compound & symmetry & system & functional & remark & work function [eV] & observed \\
\hline
CoSrSi (100) & P4/nmm & thickness t = 5.8 Å & r²SCAN & - & 2.6 & - \\
NaBH$_3$ (100) & P$\bar{1}$ & thickness t = 14.3 Å & r²SCAN & doubtful: a missing or small moment may come from starting with too little spin, or none & 4.0 & - \\
Y$_2$GeAs & - & (010)-oriented film, ~11 Å thick, indexed on the ordered crystal's axes, outermost Y replaced by Lu & r²SCAN & - & 4.1 & - \\
CoPt8 & I4/mmm & (100) surface, 4.1 Å film & HSE06 & - & 4.8 & - \\
ScRh3 & Pm-3m & (311) surface, 7.0 Å film & HISS & - & 4.1 & - \\
PtIr (100) & P4/nmm & thickness t = 8.2 Å & HSE06 & - & 5.2 & - \\
CuPt$_3$Y$_2$ (10$\bar{1}$0) & P6$_3$/mmc & thickness t = 9.4 Å & HSE06 & - & 3.4 & - \\
SnAuBa & - & (100)-oriented film, ~10 Å thick, indexed on the ordered crystal's axes, outermost Sn replaced by Ge & PBEsol & - & 2.9 & - \\
TiHfSe$_2$Te$_2$ & Cm & free-standing 2D crystal, thickness of 3 layers & LDA & - & 5.3 & - \\
HfRhSi & Pnma & (001) surface, 11.1 Å film & HSE06 & - & 3.7 & - \\
SnAu$_2$Sb$_2$ (10$\bar{1}$1) & R$\bar{3}$m & thickness t = 10.6 Å & HSE06 & - & 4.7 & - \\
PdZn3 & I4/mmm & (100) surface, 5.5 Å film & PBEsol & - & 4.4 & - \\
Sc$_2$SbBi (010) & Pbcm & thickness t = 10.8 Å & sX-LDA & doubtful: this k-mesh is coarse for a metal & 4.8 & - \\
Zr2Zn3 & P4/mbm & (100) surface, 12.9 Å film & r²SCAN & - & 3.3 & - \\
In$_3$Cu$_2$RhMg$_3$ (10$\bar{1}$0) & P$\bar{6}$2m & thickness t = 13.1 Å & BLYP & - & 3.4 & - \\
Al$_6$Cu$_3$Ir (11$\bar{2}$0) & P3m1 & thickness t = 8.3 Å & OFR2 & - & 4.6 & - \\
Cu$_8$Ni (001) & I4/mmm & thickness t = 7.1 Å & r²SCAN & - & 4.6 & - \\
Nb$_2$YO$_6$ (010) & C2/m & thickness t = 3.8 Å & r2SCAN+D3(BJ) & - & 3.6 & - \\
Co$_6$Mn$_5$Si (001) & Immm & thickness t = 5.9 Å & PBEsol & - & 4.9 & - \\
NbMn2S6 & - & As substituting for S (next to 1 Mn and 2 Nb) in a sheet, 1 in 18 & PBEsol & - & 5.6 & - \\
CoLa$_3$ (001) & Pnma & thickness t = 9.7 Å & HSE06 & - & 2.4 & - \\
Pt$_2$CoCr (100) & I4/mmm & thickness t = 3.7 Å & r²SCAN & not the ground state & 4.8 & - \\
CuAgLa$_2$ & - & (110)-oriented film, about 8 Å thick, with gold in place of the outermost silver & HSE06 & - & 2.9 & - \\
B19 TiPd & Pmma & (100) surface, 13.6 Å film & HSE12s & - & 4.0 & - \\
Al$_5$RhRu$_4$ & - & (110)-oriented film, ~9 Å slab cut parallel to the {310} planes of the cubic parent structure & vdW-DF3-opt1 & - & 4.4 & - \\
NiAl & P3m1 & (11-20) surface, 8.2 Å film & LDA & - & 4.4 & NiAl (CsCl structure (B2), Pm-3m): work function 4.81 eV ((110) face, photoemission low-energy cutoff) \\
Pd$_2$PtGe$_4$ (11$\bar{2}$0) & R$\bar{3}$m & thickness t = 9.8 Å & optB88-vdW & - & 4.5 & - \\
SnInTi$_4$C$_2$ (11$\bar{2}$0) & P$\bar{6}$m2 & thickness t = 4.7 Å & LDA & - & 3.9 & - \\
Ru$_6$Mo & - & (001)-oriented film, ~12 Å slab cut parallel to {210} of the cubic parent structure, with Ni occupying the outermost Ru sites & N12 & - & 4.2 & - \\
HfZr3N4 & P4/mmm & (110) surface, 6.8 Å film & PBEsol & - & 2.3 & - \\
InCu$_2$Pd$_8$ (100) & C2/m & thickness t = 6.6 Å & r²SCAN & - & 4.8 & - \\
Zn$_3$Au$_2$Nb (101) & P4/mmm & thickness t = 8.3 Å & SOGGA & - & 4.7 & - \\